DFT results

PtCu3As2 (No. 115); MACE-MPA-0 (machine-learned potential); formation energy: -0.05 eV per atom
Ge2N2O (No. 36); AM05+U; calculated band gap: 2.51 eV
V2NbTa2C5 (No. 71), +2.4% strain along the [010] axis, no transverse cell relaxation; PBE; density of states within about 0.2 eV of the Fermi level: 0.476 states/eV per atom; energy relative to the unstrained cell: 11.04 meV/atom; uniaxial stress, positive in tension: 14.31 GPa
GeS, sheet, +2.4% uniaxial strain in its plane, at right angles to a shortest lattice vector; LDA; energy relative to the unstrained cell: 0.584 meV/atom; uniaxial stress, positive in tension: 0.202 N/m
SnZrO3 (No. 221); RPBE; shear modulus (Hill average): 71.77 GPa; Young's modulus (Hill average): 185.2 GPa; elastic constant C11: 268.0 GPa; elastic constant C12: 86.85 GPa; elastic constant C44: 61.39 GPa
wurtzite indium(III) nitride; PBE; formation energy: 0.10 eV per atom [experimental value: formation enthalpy -17 kJ/mol]
ordered LiCl0.5I0.5 (No. 99); PBE+D3(BJ); static dielectric constant: 8.9
AlPb2TaO6 (No. 25), using the ScPb2TaO6 cell parameters; PBEsol; mean electron effective mass: 0.40 electron masses
Ni3Fe (No. 225); MACE-MPA-0 (machine-learned potential); energy relative to the Pmmn structure: 103.9 meV/atom
m-zirconium oxide; PET-OMat-S (machine-learned potential); lowest optical phonon at the zone centre (negative if imaginary): 92.58 cm⁻¹
Sn2CGe (No. 115); PET-OMAD-S (machine-learned potential); shear modulus (Hill average): 30.63 GPa; Young's modulus (Hill average): 81.42 GPa; elastic constant C11: 118.2 GPa; elastic constant C12: 50.80 GPa; elastic constant C13: 66.82 GPa; elastic constant C33: 109.1 GPa
ordered In1.5Al0.5O3 (No. 8), using the Ga3AlO6 cell parameters; mBJ; calculated band gap: 2.56 eV
AlBAs2 (No. 24), ε_[001] = -3%, uniaxial; PBEsol; volume: 17.6 Å³ per atom
Sn2CO2, two-dimensional (2D) nanosheet; MACE-MPA-0+D3(BJ) (machine-learned potential) (remark: without LO-TO splitting); highest zone-center phonon frequency: 545 cm⁻¹
Ti3SiO8 (C2/m), -0.8% biaxial strain in the (001) plane; PBE; lattice constant a: 8.966 Å; lattice constant b: 5.780 Å; lattice constant c: 4.594 Å; density: 4.181 g/cm³; mean distance to the nearest neighbour: 1.862 Å; shortest distance from Ti to its first shell of neighbours: 1.917 Å
C15 CaPd2, at p = 1.5 GPa; PBE; density of states within about 0.2 eV of the Fermi level: 0.573 states/eV per atom
Sc5InN6 (No. 12), (001) in-plane biaxial strain of -0.8%; PBE; lattice constant a: 16.55 Å; lattice constant b: 3.198 Å; lattice constant c: 5.592 Å; density: 5.027 g/cm³; mean distance to the nearest neighbour: 2.234 Å; shortest distance from N to its first shell of neighbours: 2.213 Å
Mg3Zn5SSe7 (Pm), +3% biaxial strain in the (010) plane; PBE; mean electron effective mass: 0.13 electron masses
CuGaW2O8 (P2), -4.5% biaxial strain in the (001) plane, other dimensions held; MACE-MPA-0 (machine-learned potential); energy relative to the unstrained cell: 53.14 meV/atom; mean in-plane stress, positive in tension: -18.71 GPa
Al4PAs3 (Amm2); PBE; calculated smallest direct gap: 1.448 eV
LiAgGa2O4 (No. 156), ε_[0001] = -2.4%, uniaxial; PBEsol; energy relative to the unstrained cell: 2.722 meV/atom; uniaxial stress, positive in tension: -2.757 GPa
Re3S4Cl (No. 2), (001) in-plane biaxial strain of -1.5%; PBE0@PBE; calculated band gap: 2.41 eV
HfCl4 (hafnium tetrachloride) (No. 13); PBE+D3(BJ); volume: 27.3 Å³ per atom [experimental value: volume 27.35 Å³/atom (diffraction)]
4H-silicon carbide, -2.4% strain along the [0001] axis, no transverse cell relaxation; GFN1-xTB (tight binding) (remark: without LO-TO splitting); highest zone-center phonon frequency: 800 cm⁻¹ [experimental value: unstrained SiC (3-layer polytype, F-43m): highest zone-centre phonon 795 cm⁻¹ (Raman)]
PtCoAl4 (No. 123); MACE-MPA-0 (machine-learned potential); shear modulus (Hill average): 60.85 GPa; Young's modulus (Hill average): 159.3 GPa; elastic constant C11: 256.5 GPa; elastic constant C12: 54.87 GPa; elastic constant C13: 85.81 GPa; elastic constant C33: 294.7 GPa
Li2CdGeS4 (No. 31); r2SCAN; volume: 21.3 Å³ per atom [experimental value: volume 21.10 Å³/atom (296 K, diffraction)]
InGaSTe2, two-dimensional (2D) nanosheet, using the InSbSTe2 cell parameters; LDA; density of states within about 0.2 eV of the Fermi level: 0.452 states/eV per atom
ScCuCr2S4 (P4/mmm), at 5 GPa; r2SCAN; largest spin moment on one atom: 1.419 μB
SrLaAlO4 (LSAO) (No. 107); PBEsol; lowest optical phonon at the zone centre (negative if imaginary): 119.8 cm⁻¹
KNbO3 (potassium niobium oxide) (No. 221); LDA (remark: doubtful: it includes the strain energy of another functional's geometry); formation energy: -2.95 eV per atom [experimental value: KNbO3 (orthorhombic perovskite, Amm2): formation enthalpy -1336 kJ/mol, or -2.769 eV/atom (powder, 298 K, oxide melt solution calorimetry with thermochemical cycle)]
Hf3SnO8 (No. 38); GW (G₀W₀@PBE); calculated band gap: 4.41 eV
MoCo3 (No. 221); r2SCAN (remark: doubtful); volume: 11.3 Å³ per atom [experimental value: MoCo3 (P63/mmc): volume 11.69 Å³/atom (diffraction)]